{"formula": "cubic perovskite cesium cadmium tribromide", "sg": "Pm3̄m, cubic", "case": "start: HSE06", "xc": "derived from G0W0 from HSE06", "ΔE_g (G₀W₀ − HSE06) [eV]": 1.17}
{"formula": "NaNb(BO₃)₂", "sg": "P3̄1c, trigonal", "xc": "r2SCAN", "volume per atom [Å3/atom]": 11.1}
{"formula": "Li₂HgSb", "sg": "P4/nmm, tetragonal", "xc": "r2SCAN", "density [g cm⁻³]": 6.77, "energy above the convex hull of competing phases [meV per atom]": 163, "cohesion energy [eV/atom]": 1.88, "total DOS at the Fermi energy [per eV per atom]": 0.37}
{"formula": "CsYBr₃", "sg": "P6₃/mmc, hexagonal", "xc": "HSE06", "calculated energy band gap [eV]": 0.35}
{"formula": "RbOs₂P₂", "sg": "I4/mmm, tetragonal", "xc": "r²SCAN+rVV10", "formation energy from the elements [eV/atom]": -0.42}
{"formula": "RaSrHf₂O₆", "sg": "Pmma, orthorhombic", "xc": "HSE06", "calculated E_g (direct) [eV]": 5.38}
{"formula": "K₂TlVS₄", "sg": "I4̄2m, tetragonal", "xc": "r2SCAN", "density [g cm⁻³]": 3.47, "energy above the convex hull of competing phases [meV per atom]": 26, "cohesion energy [eV/atom]": 3.68}
{"formula": "Ba₂BC₂N₂(CN)", "sg": "P2₁/m, monoclinic", "xc": "r2SCAN", "density [g cm⁻³]": 3.51, "energy above the convex hull of competing phases [meV per atom]": 350, "cohesion energy [eV/atom]": 5.75}
{"formula": "Mn₂FeNbO₆", "sg": "R3, rhombohedral", "xc": "r²SCAN+U", "total magnetic moment per atom [μB/atom]": 0.50}
{"formula": "ThPt", "sg": "Pnma", "xc": "r2SCAN", "total magnetic moment per atom [μB/atom]": 0.00}
{"formula": "NaAuGa", "sg": "P-62m", "xc": "r2SCAN", "K_0 [GPa]": 58}
{"formula": "Ca₂WPN₅", "sg": "Pmc2₁, orthorhombic", "xc": "the Wannier-Mott model (on r²SCAN's masses and permittivity)", "remark": "by the Wannier-Mott model", "calculated exciton binding energy included in the optical gap [eV]": 0.17}
{"formula": "La₃Ta₂N₆", "sg": "I4/mmm, tetragonal", "xc": "r2SCAN", "volume per atom [Å3/atom]": 15.2, "experiment": "volume = 15.38 Å³/atom (293 K, diffraction)"}
{"formula": "Rb₂Mn₃S₄", "sg": "Ibam, orthorhombic", "xc": "r²SCAN+rVV10", "total magnetic moment per atom [μB/atom]": 0.00}
{"formula": "β-nickel(III) oxide hydroxide", "sg": "C2/m, monoclinic", "xc": "r2SCAN", "volume per atom [Å3/atom]": 8.3}
{"formula": "LiRhTiO₄", "sg": "Imma, orthorhombic", "xc": "LDA", "volume per atom [Å3/atom]": 10.0}